Simulation summary

niobium disulfide (NbS<sub>2</sub>) [R-3m] ((0001) in-plane biaxial strain of -0.5%) was studied in r2SCAN+D3(BJ), where its strain normal to the (0001) plane equals 0.187 %.

chalcopyrite CuAlSe2 [I-42d] was studied in LDA (remark: without LO-TO splitting), where its highest zone-center phonon frequency equals 366 cm⁻¹.

lutetium nickel borocarbide (LuNi<sub>2</sub>B<sub>2</sub>C) [I4/mmm] (uniaxial strain ε = +1.5% along [001]) was studied in r²SCAN, where its density of states within about 0.2 eV of the Fermi level equals 0.488 states/eV per atom, its Drude plasma energy (mean over directions) equals 4.815 eV, its Drude plasma energy (in the basal plane) equals 4.819 eV, its Drude plasma energy (along c) equals 4.807 eV, its resistivity times mean free path, ρλ (mean over directions) equals 9.525 10⁻¹⁶ Ω m² and its resistivity times mean free path, ρλ (in the basal plane) equals 9.712 10⁻¹⁶ Ω m². In the lab, LuNi2B2C (I4/mmm) shows a plasma energy of 3.3 eV (in the basal plane, at room temperature, by infrared reflectance, on a single crystal). In the lab, unstrained LuNi2B2C (I4/mmm) shows a plasma energy of 4 eV (single crystal) and a plasma energy of 4 eV (quoted from Bommeli et al. 1997).

Within EAM (force field), CoPdNi4 [P3m1] (remark: without LO-TO splitting) is found to have a highest zone-center phonon frequency of 306 cm⁻¹.

ordered YTe<sub>0.5</sub>Se<sub>0.5</sub> [R3m] (uniaxial strain ε = +1.5% along [11-20]) was studied in HSE12s, where its volume equals 26 Å³ per atom.

Within PET-OMat-S (machine-learned potential), half-Heusler ZrPdGe [F-43m] is found to have a bulk modulus of 125 GPa.

Within HISS, As<sub>3</sub>Ga<sub>3</sub>NSb [Pmm2] is found to have a calculated band gap of 0.0 eV.

RbMgSbI6 [P312] was studied in GGA-PBEsol (remark: doubtful: two programs disagree under PBEsol), where its mean electron effective mass equals 1.20 electron masses.